Computed values

As measured, Sr3SiO (Pnma) has a volume of 25.54 Å³/atom (diffraction). DFT (LDA) gives cubic antiperovskite Sr3SiO [Pm-3m] a volume of 24.1 Å³/atom.
As measured, C6H9NO4S (P21/c) has a volume of 9.61 Å³/atom (163 K, diffraction). r²SCAN+D3(BJ) gives monoclinic C6H9NO4S [P2_1/c, #14] a volume of 9.5 Å³/atom.
DFT-r2SCAN predicts that hexagonal Pt6CrTa [P-6m2, #187] has a volume of 15.3 Å³/atom.
WC predicts that O3-NaCoO2 [R-3m] (+0.5% uniaxial strain along [1-100]) has a volume of 9.4 Å³/atom.
DFT-PBEsol predicts that monoclinic Sn3Ni2CoPd6 [C2/m, #12] has a volume of 14.7 Å³/atom.
optB88-vdW gives AuGe4 [Ccce] a volume of 20.7 Å³/atom.
DFT-r2SCAN gives monoclinic GaAlTa16 [C2/m, #12] (at 5 GPa) a volume of 17.4 Å³/atom.
DFT-r2SCAN gives Zr8MnNi [C2/m] (-1.5% uniaxial strain along [010]) a volume of 20.3 Å³/atom.
DFT-r2SCAN predicts that monoclinic CdNa2SiSeS3 [P2, #3] has a volume of 21.7 Å³/atom.
MACE-MPA-0 (machine-learned potential) predicts that Zr2Ti4GeAs2 [Amm2] (at 3 GPa) has a volume of 17.2 Å³/atom.
DFT-r2SCAN gives hexagonal AlRuZr4C2 [P-6m2, #187] (at 12 GPa) a volume of 15.4 Å³/atom.
DFT-PBEsol gives orthorhombic Be2HgSeTe2 [C222, #21] a volume of 21.7 Å³/atom.
DFT-r2SCAN gives KBaAs [P-62m] a volume of 35.0 Å³/atom.
In the lab, MoMgN2 (P63/mmc) shows a volume of 9.68 Å³/atom (298 K, diffraction). PET-OMAD-S (machine-learned potential) predicts that layered hexagonal MoMgN2 has a volume of 9.6 Å³/atom.
As measured, unstrained Mg2GeO4 (Fd-3m) has a volume of 10.01 Å³/atom (diffraction). PET-MAD-S 1.6 (machine-learned potential) predicts that tetragonal magnesium orthogermanate [I-42d, #122] (-3% biaxial strain in the (001) plane) has a volume of 11.8 Å³/atom.
Measurements on FeO (R-3m) find a volume of 10.04 Å³/atom (12 K, diffraction). MS-PBEl predicts that hexagonal iron(II) oxide [P6_3/mmc, #194] (spins parallel) has a volume of 11.5 Å³/atom.